Calculations on Gd3CuO6 (P-1, No. 2) with r2SCAN+U+rVV10 yield a maximum local magnetic moment of 6.85 Bohr magnetons and a saturation magnetisation μ_0M_s of 0.00 T.
Calculations on GdCuO2 (R-3m, No. 166) with r2SCAN meta-GGA yield a maximum local magnetic moment of 6.86 Bohr magnetons, a saturation magnetisation μ_0M_s of 0.00 T and an energy advantage of parallel spin alignment over the best alternative arrangement of -4 meV per magnetic atom.
With r2SCAN meta-GGA, we obtain for Fe3NiAs4 (Pm, No. 6) a maximum local magnetic moment of 2.16 Bohr magnetons, a saturation magnetisation μ_0M_s of 0.19 T and an unsigned degree of spin polarisation at EF of 55 %.
Calculations on Cu6NbO8 (I422, No. 97) with r2SCAN meta-GGA yield a maximum local magnetic moment of 0.45 Bohr magnetons, a saturation magnetisation μ_0M_s of 0.00 T, an unsigned degree of spin polarisation at EF of 0.00 % and an energy advantage of parallel spin alignment over the best alternative arrangement of -40 meV per magnetic atom.
With r2SCAN+U, we obtain for BaDy2NiO5 (Pnma, No. 62) (remark: 4f moments left out) a maximum local magnetic moment of 1.61 Bohr magnetons, a saturation magnetisation μ_0M_s of 0.00 T and an energy advantage of parallel spin alignment over the best alternative arrangement of -2 meV per magnetic atom.
With r2SCAN+U, we obtain for potassium hexafluoromolybdate(III) (K3MoF6) (Fm-3m, No. 225) (remark: the magnetic order is undecided) a maximum local magnetic moment of 1.72 Bohr magnetons, a saturation magnetisation μ_0M_s of 0.19 T and an energy advantage of parallel spin alignment over the best alternative arrangement of 0.0 meV per magnetic atom.
With r2SCAN meta-GGA, we obtain for ScTiAs (P4/nmm) (remark: the magnetic order is undecided) a maximum local magnetic moment of 0.41 Bohr magnetons, a saturation magnetisation μ_0M_s of 0.00 T, an unsigned degree of spin polarisation at EF of 0.00 % and an energy advantage of parallel spin alignment over the best alternative arrangement of -2 meV per magnetic atom.
With r2SCAN meta-GGA, we obtain for double perovskite Sr2GdRuO6 a maximum local magnetic moment of 6.82 Bohr magnetons, a saturation magnetisation μ_0M_s of 0.00 T and an energy advantage of parallel spin alignment over the best alternative arrangement of -34 meV per magnetic atom.
Calculations on Heusler Ru2CrGe with r2SCAN meta-GGA yield a maximum local magnetic moment of 2.33 Bohr magnetons, a saturation magnetisation μ_0M_s of 0.00 T and an energy advantage of parallel spin alignment over the best alternative arrangement of -62 meV per magnetic atom. Measurements on it find an ordered moment of 1.45 μB (Heusler, for Cr, powder neutron diffraction).
With r2SCAN meta-GGA, we obtain for MnAl3 (I4/mmm, No. 139) a maximum local magnetic moment of 2.90 Bohr magnetons, a saturation magnetisation μ_0M_s of 0.00 T, an unsigned degree of spin polarisation at EF of 0.00 % and an energy advantage of parallel spin alignment over the best alternative arrangement of -39 meV per magnetic atom.
With r2SCAN meta-GGA, we obtain for Er2FeCo2 (Immm) (remark: 4f moments left out) a maximum local magnetic moment of 2.75 Bohr magnetons, a saturation magnetisation μ_0M_s of 0.00 T, an unsigned degree of spin polarisation at EF of 0.00 % and an energy advantage of parallel spin alignment over the best alternative arrangement of -41 meV per magnetic atom.
Calculations on L12 MnPt3 with r2SCAN meta-GGA yield a maximum local magnetic moment of 4.06 Bohr magnetons, a saturation magnetisation μ_0M_s of 0.89 T, an unsigned degree of spin polarisation at EF of 22 % and an energy advantage of parallel spin alignment over the best alternative arrangement of 29.5 meV per magnetic atom. In the lab, it shows an ordered moment of 3.6 μB (Cu3Au type, for Mn, 77 K, atomically ordered) and a saturation magnetisation of 0.8 T (annealed, atomically ordered).
Calculations on Ca8Zn3CoSi8O28 (P-4, No. 81) with r2SCAN+U (remark: the magnetic order is undecided) yield a maximum local magnetic moment of 2.50 Bohr magnetons, a saturation magnetisation μ_0M_s of 0.06 T and an energy advantage of parallel spin alignment over the best alternative arrangement of 0.0 meV per magnetic atom.
Calculations on Gd2AgTl (Fm-3m, No. 225) with r2SCAN meta-GGA yield a maximum local magnetic moment of 7.29 Bohr magnetons, a saturation magnetisation μ_0M_s of 0.00 T, an unsigned degree of spin polarisation at EF of 0.00 % and an energy advantage of parallel spin alignment over the best alternative arrangement of -20 meV per magnetic atom.
Calculations on Laves phase Ti2Ni3Si with r2SCAN meta-GGA yield a maximum local magnetic moment of 0.57 Bohr magnetons, a saturation magnetisation μ_0M_s of 0.26 T, an unsigned degree of spin polarisation at EF of 42 % and an energy advantage of parallel spin alignment over the best alternative arrangement of 5 meV per magnetic atom.
With r2SCAN+U, we obtain for tetratitanium heptaoxide (Ti4O7) (P1, No. 1) a maximum local magnetic moment of 0.62 Bohr magnetons, a saturation magnetisation μ_0M_s of 0.00 T and an energy advantage of parallel spin alignment over the best alternative arrangement of -2 meV per magnetic atom.
Calculations on Hf2MoO6 (P-1, No. 2) with r2SCAN+U (remark: the magnetic order is undecided) yield a maximum local magnetic moment of 1.15 Bohr magnetons, a saturation magnetisation μ_0M_s of 0.23 T and an energy advantage of parallel spin alignment over the best alternative arrangement of 0.0 meV per magnetic atom.
With r2SCAN meta-GGA, we obtain for Fe4Ir (R-3m, No. 166) a maximum local magnetic moment of 2.97 Bohr magnetons, a saturation magnetisation μ_0M_s of 2.26 T, an unsigned degree of spin polarisation at EF of 21 % and an energy advantage of parallel spin alignment over the best alternative arrangement of 119 meV per magnetic atom.
Calculations on Sr2NdMn2O7 (I4/mmm, No. 139) with r2SCAN meta-GGA (remark: 4f moments left out; the magnetic order is undecided) yield a maximum local magnetic moment of 2.93 Bohr magnetons, a saturation magnetisation μ_0M_s of 0.55 T, an unsigned degree of spin polarisation at EF of 100 % and an energy advantage of parallel spin alignment over the best alternative arrangement of 4 meV per magnetic atom.
With r2SCAN meta-GGA, we obtain for trirutile V2WO6 a maximum local magnetic moment of 1.42 Bohr magnetons, a saturation magnetisation μ_0M_s of 0.00 T and an energy advantage of parallel spin alignment over the best alternative arrangement of -25 meV per magnetic atom. In the lab, V2WO6 (P42/mnm) shows an ordered moment of 0.9 μB (for V, neutron powder diffraction).
Calculations on manganese bismuth telluride (Bi2MnTe4) (R-3m, No. 166) with r2SCAN+rVV10 yield a maximum local magnetic moment of 4.47 Bohr magnetons, a saturation magnetisation μ_0M_s of 0.00 T and an energy advantage of parallel spin alignment over the best alternative arrangement of -2 meV per magnetic atom. Measurements on it find an ordered moment of 4.04 μB (for Mn, 10 K, neutron powder diffraction).
With r2SCAN meta-GGA, we obtain for Fe2InO4 (C2/m, No. 12) a maximum local magnetic moment of 3.51 Bohr magnetons, a saturation magnetisation μ_0M_s of 0.00 T and an energy advantage of parallel spin alignment over the best alternative arrangement of -92 meV per magnetic atom.
With r2SCAN meta-GGA, we obtain for GdCoC (P42/mmc) a maximum local magnetic moment of 6.95 Bohr magnetons, a saturation magnetisation μ_0M_s of 0.00 T, an unsigned degree of spin polarisation at EF of 0.00 % and an energy advantage of parallel spin alignment over the best alternative arrangement of -45 meV per magnetic atom.
With r2SCAN meta-GGA, we obtain for BaMn2Ge2 (I4/mmm) a maximum local magnetic moment of 3.92 Bohr magnetons, a saturation magnetisation μ_0M_s of 0.00 T, an unsigned degree of spin polarisation at EF of 0.00 % and an energy advantage of parallel spin alignment over the best alternative arrangement of -92 meV per magnetic atom. Experimentally, BaMn2Ge2 (I4/mmm) has an ordered moment of 3.6 μB (for Mn, 2 K, neutron diffraction).
With r2SCAN+U, we obtain for SnV6O12 (R-3, No. 148) (remark: the magnetic order is undecided) a maximum local magnetic moment of 1.36 Bohr magnetons, a saturation magnetisation μ_0M_s of 0.61 T and an unsigned degree of spin polarisation at EF of 100 %.
With r2SCAN meta-GGA, we obtain for tungsten(V) oxide (W2O5) (Cmmm, No. 65) a maximum local magnetic moment of 0.19 Bohr magnetons, a saturation magnetisation μ_0M_s of 0.00 T, an unsigned degree of spin polarisation at EF of 0.00 % and an energy advantage of parallel spin alignment over the best alternative arrangement of -15 meV per magnetic atom.
Calculations on Sr16V12O39 (P1, No. 1) with r2SCAN+U (remark: the magnetic order is undecided) yield a maximum local magnetic moment of 1.10 Bohr magnetons, an unsigned degree of spin polarisation at EF of 12 % and an energy advantage of parallel spin alignment over the best alternative arrangement of -7 meV per magnetic atom.
Calculations on B20 chromium monogermanide (P2_13, No. 198) with GGA-PBEsol yield a maximum local magnetic moment of 0.70 Bohr magnetons, a saturation magnetisation μ_0M_s of 0.33 T, an unsigned degree of spin polarisation at EF of 28 % and an energy advantage of parallel spin alignment over the best alternative arrangement of 5 meV per magnetic atom.
With r2SCAN meta-GGA, we obtain for spinel magnesium thiochromite a maximum local magnetic moment of 2.80 Bohr magnetons, a saturation magnetisation μ_0M_s of 0.53 T and an energy advantage of parallel spin alignment over the best alternative arrangement of 9 meV per magnetic atom.
Calculations on CaCo2GeN (Cmcm, No. 63) with r2SCAN meta-GGA yield a maximum local magnetic moment of 1.03 Bohr magnetons, a saturation magnetisation μ_0M_s of 0.00 T, an unsigned degree of spin polarisation at EF of 0.00 % and an energy advantage of parallel spin alignment over the best alternative arrangement of -53 meV per magnetic atom.
With r2SCAN+U, we obtain for Ca2FeRhO6 (P2_1/c, No. 14) a maximum local magnetic moment of 3.87 Bohr magnetons, a saturation magnetisation μ_0M_s of 0.00 T and an energy advantage of parallel spin alignment over the best alternative arrangement of -7 meV per magnetic atom.
Calculations on L12 Ni3In with r2SCAN meta-GGA yield a maximum local magnetic moment of 0.36 Bohr magnetons, a saturation magnetisation μ_0M_s of 0.21 T, an unsigned degree of spin polarisation at EF of 65 % and an energy advantage of parallel spin alignment over the best alternative arrangement of 24.8 meV per magnetic atom.